DFT results

tetragonal In5NAs4 [I-4m2, #119] by r2SCAN → cell volume per atom 25 Å³/atom
Mg2Zn3O5 [Imm2], -2.25% biaxial strain in the (001) plane by LDA → average electron effective mass 0.25 m0
orthorhombic lead hafnium oxide [Amm2, #38] by SevenNet-0 (machine-learned potential) → cell volume per atom 15 Å³/atom [experiment: PbHfO3 (Pbam): volume 13.97 Å³/atom (diffraction)]
hexagonal ordered Cd0.5Zn0.5Se [P6_3mc, #186], (0001) biaxial strain, ε = +1.5% by Stillinger-Weber (force field) → lowest zone-center optical phonon frequency (negative if imaginary) 42.26 cm⁻¹
trigonal ScGe2SbTe5 [P3m1, #156], +1.5% (0001) biaxial strain, out-of-plane dimension fixed by r2SCAN → average electron effective mass 0.41 m0
rhombohedral Pb2Zr7O16 [R-3, #148] by PBEsol → ρ_calc 6.827 g/cm3, average distance from each atom to its closest neighbor 2.127 Å, cell length a 6.398 Å, c-axis lattice parameter 26.94 Å, average distance from the Pb site to its 8 nearest neighbors 2.619 Å
monoclinic TaBiV2O10 [Pm, #6], P = 4 GPa by PBE → calculated E_g (direct) 0.972 eV
hexagonal Na2MgSn [P6_3/mmc, #194], (0001) biaxial strain, ε = +3% by PBEsol → cell volume per atom 29 Å³/atom [experiment: unstrained Na2MgSn (P63/mmc): volume 27.85 Å³/atom (293 K, diffraction)]
orthorhombic ordered NbW0.5Mo0.5 [Pmm2, #25], P = 16 GPa by PBE → cell volume per atom 16 Å³/atom
rhombohedral cadmium dichloride [R-3m, #166], (0001) biaxial strain, ε = +2% by HSE06@PBE → calculated bandgap 4.6 eV [experiment: unstrained CdCl2 (R-3m): band gap 6.4 eV (single crystal, near-normal-incidence reflectance)]
RuNbO4 [Cmmm] by PET-OMat-S (machine-learned potential) → lowest zone-center optical phonon frequency (negative if imaginary) -94.00 cm⁻¹
Ni3Cu5 [P2/m], +0.75% biaxial strain in the (010) plane by EAM (force field) → energy relative to the unstrained structure 1.142 meV per atom, mean in-plane stress σ_∥ (positive = tensile) 2.081 GPa